DFT results

Zn5OS4 [Cmc21, No. 36] by HSE06 => calculated minimum direct energy gap 2.70 eV
Al2Mn3Si4 [C222, No. 21] by r²SCAN => calculated minimum direct energy gap 0.34 eV
K2S [P-6] by HSE06 => calculated minimum direct energy gap 3.09 eV
sodium silicide [C2/c, No. 15] by HSE06 => calculated minimum direct energy gap 1.73 eV
Y3CaNa3O7 [R3, No. 146] by HSE06 => calculated minimum direct energy gap 5.94 eV, D_calc 4.30 g/cm^3, signed distance to the hull of all other phases (positive above) 15 meV per atom
BiAs3O6 [Pnma, No. 62] by HSE06 => calculated minimum direct energy gap 4.37 eV
GeO5S [C2/c, No. 15] by HSE06 => calculated minimum direct energy gap 5.68 eV
Sc2MgO4 [P4122, No. 91] by HSEsol => calculated minimum direct energy gap 6.19 eV, D_calc 3.68 g/cm^3, signed distance to the hull of all other phases (positive above) 79 meV per atom
Au4Sb4P8IF47 [P1, No. 1] by HSE06+D3 => calculated minimum direct energy gap 4.09 eV, calculated band gap including spin-orbit coupling 3.99 eV, D_calc 3.93 g/cm^3, signed distance to the hull of all other phases (positive above) 147 meV per atom
La2Sr2O5 [R-3m, No. 166] by HSE06 => calculated minimum direct energy gap 5.24 eV
Ta2CaF12 [R-3, No. 148] by HSE06 => calculated minimum direct energy gap 8.81 eV
CdMg3Te4 [P-43m, No. 215] by HSE06 => calculated minimum direct energy gap 2.75 eV, calculated band gap including spin-orbit coupling 2.47 eV [experiment: CdMg3Te4 (alloy, F-43m): band gap = 2.8 eV (film)]
GaSbS3 [Cmc21] by HSE06 => calculated minimum direct energy gap 2.44 eV, calculated band gap including spin-orbit coupling 2.33 eV
Sr2HoOsO6 [I4/m] by HSE06 (remark: 4f levels left out) => calculated minimum direct energy gap 2.47 eV
InPt2Zr2Sb [P-4m2, No. 115] by r²SCAN => calculated minimum direct energy gap 0.91 eV
BiAsO3 [Pna21, No. 33] by HSE06 => calculated minimum direct energy gap 4.06 eV
SrIr2O6 [P-31m] by HSE06 => calculated minimum direct energy gap 1.56 eV, D_calc 7.47 g/cm^3, signed distance to the hull of all other phases (positive above) 0 meV per atom
TlBi5B10O24 [P21] by HSE06+D3 => calculated minimum direct energy gap 3.42 eV, calculated band gap including spin-orbit coupling 3.31 eV, D_calc 6.32 g/cm^3, signed distance to the hull of all other phases (positive above) 36 meV per atom
LiInO2 [I41/amd] by r2SCAN+rVV10 => calculated minimum direct energy gap 3.25 eV
Al4ScN5 [R3m, No. 160] by HSEsol => calculated minimum direct energy gap 2.85 eV, D_calc 3.49 g/cm^3, signed distance to the hull of all other phases (positive above) 88 meV per atom [experiment: Al0.8Sc0.2N (alloy, P63mc): band gap = 5.0 eV (film, absorption edge from spectroscopic ellipsometry)]
Ge5TeSe4 [C2/m, No. 12] by HSE06 => calculated minimum direct energy gap 0.34 eV
NaY2Al3Hf2O12 [I41/acd] by HSE06 => calculated minimum direct energy gap 6.24 eV
Hg2AgBSe4 [I-4, No. 82] by HSE06 => calculated minimum direct energy gap 0.67 eV
Cd5OHS4Cl [P21/m, No. 11] by HSE06+D3 => calculated minimum direct energy gap 2.39 eV, calculated band gap including spin-orbit coupling 2.38 eV, D_calc 4.73 g/cm^3, signed distance to the hull of all other phases (positive above) 36 meV per atom